Simulation summary

Compound & Space group & Theory & Computed energy gap [eV] & experiment \\
\hline
Cs2Ag2TiS4 & No. 132 & HSE06 & 2.38 & band gap = 2.44 eV (optical absorption) \\